DFT results

crystal	symmetry	system	experiment	functional	remark	result
AuAg3	P-6m2	-	-	DFT (r2SCAN)	-	resistivity times mean free path, ρλ (in the basal plane) 8.078 10⁻¹⁶ Ω m²; resistivity times mean free path, ρλ (along c) 11.22 10⁻¹⁶ Ω m²
kagome FeGe	-	-3.6% uniaxial strain along [1-100]	unstrained FeGe (cubic B20, P213): saturation moment per atom = 0.5 μB	DFT (r2SCAN)	-	net moment 1.08 μB per atom
GeSiC2	P-6m2	+1% uniaxial strain along [1-100]	-	r²SCAN+rVV10	-	energy relative to the unstrained cell 2.066 meV/atom; uniaxial stress, positive in tension 4.436 GPa
CoNi2	I4/mmm	-	-	EAM (force field)	without LO-TO splitting	top optical phonon 264 cm⁻¹
Ti2W	C2/m	-	-	DFT (r2SCAN)	-	volume 16.6 Å³ per atom
BeCdHgS3	Cm	-	-	DFT (PBEsol)	-	bulk modulus 69 GPa
MgCdHgSe3	Cm	-	-	DFT (r2SCAN)	-	mean distance from the Se site to its 4 nearest neighbours 2.637 Å
TiNiIrSn	I-4m2	-	-	r²SCAN+rVV10	-	largest spin moment on one atom 0.612 μB
orthorhombic LaTaO4	-	-1% uniaxial strain along [010]	-	CAM-B3LYP	-	computed band gap 8.09 eV
CaLaAsSe	R3m	-	-	DFT (PBEsol)	without LO-TO splitting	top optical phonon 212 cm⁻¹
PtAgCu2	Cmmm	-	-	hybrid DFT (HSE06)	-	computed band gap 0.00 eV
Al4N3P	P-43m	-	-	PET-OMat-S (machine-learned potential)	-	bulk modulus 155 GPa
SrAg2Ge2	I4/mmm	-	-	DFT (PBEsol)	-	resistivity times mean free path, ρλ (along c) 10.73 10⁻¹⁶ Ω m²
ScAlTa2O8	Cmmm	-	-	MS1	-	hole mass (harmonic mean over directions) 1.995 m_e
MgMo2Rh3	P4/mmm	-	-	DFT (PBEsol)	without LO-TO splitting	top optical phonon 291 cm⁻¹
TlAlPAs	P-4m2	-	-	DFT (PBEsol)	without LO-TO splitting	top optical phonon 394 cm⁻¹
TaTiSi2	Amm2	-	-	PET-MAD-S 1.6 (machine-learned potential)	-	volume 14.8 Å³ per atom
In4AlAs2Bi3	Imm2	-	-	DFT-LDA	-	density of states within about 0.2 eV of the Fermi level 0.049 states/eV per atom
BaZrS3	R-3c	-	-	DFT (r2SCAN)	-	mean electron mass 0.35 electron masses
In2Ga2NSb3	P3m1	+2.4% shear strain between [11-20] and [0001]	-	PET-MAD-S 1.6 (machine-learned potential)	-	energy relative to the unstrained cell 1.067 meV/atom; shear stress 0.533 GPa
Li3InAl2Se6	I-4	-	-	optB88-vdW	doubtful: it includes the strain energy of another functional's geometry	energy of formation -1.09 eV per atom
YAgO2	P2/m	-	-	hybrid DFT (HSE06)	-	computed smallest direct gap 2.933 eV; hole mass (harmonic mean over directions) 1.386 m_e
Cs2RbBr3F6	C2/m	-	-	DFT (r2SCAN)	-	hole mass (harmonic mean over directions) 3.408 m_e; highest zone-centre vibration of the computed cell 454.8 cm⁻¹; energy of mixing from RbBrF2 and CsBrF2 in the R-3m structure 0.339 meV/atom
SrPdAuSi2	I-4m2	+2.4% uniaxial strain along [110], other dimensions held	-	DFT (r2SCAN)	without LO-TO splitting	top optical phonon 323 cm⁻¹
Zn5Se4Te	R3m	-	-	PET-OMAD-S (machine-learned potential)	without LO-TO splitting	top optical phonon 236 cm⁻¹
Ga5P2As3	Imm2	-	GaAs0.6P0.4 (alloy, F-43m): band gap = 1.91 eV (300 K)	vdW-DF-C09	-	computed band gap 1.01 eV
InAlP2	P3m1	+3% biaxial strain in the (0001) plane, other dimensions held	In0.5Al0.5P (zincblende random alloy, F-43m): smallest direct gap = 2.6 eV (film, low-temperature optical absorption)	rSCAN	-	computed band gap 1.73 eV
PbTi2SnO6	Amm2	-	-	OFR2	-	energy of formation -2.42 eV per atom
VCu3	Pm-3m	-	-	DFT (r2SCAN)	-	density of states within about 0.2 eV of the Fermi level 0.531 states/eV per atom; mean Fermi velocity 4.014 10⁵ m/s; spin polarisation near the Fermi level -7.15 %; largest spin moment on one atom 2.373 μB
Y3PdAg2	P4/mmm	-	-	WC	-	density of states within about 0.4 eV of the Fermi level 0.759 states/eV per atom
WV3S8	P-6m2	-	-	HSE06+D3(BJ)	-	density of states within about 0.4 eV of the Fermi level 0.077 states/eV per atom; spin polarisation near the Fermi level -58.66 %; shear modulus (Hill average) 45.30 GPa; Young's modulus (Hill average) 110.6 GPa; elastic constant C11 226.1 GPa; elastic constant C12 61.11 GPa
LiNbOsSi	F-43m	-	-	SCAN	-	energy of formation -0.60 eV per atom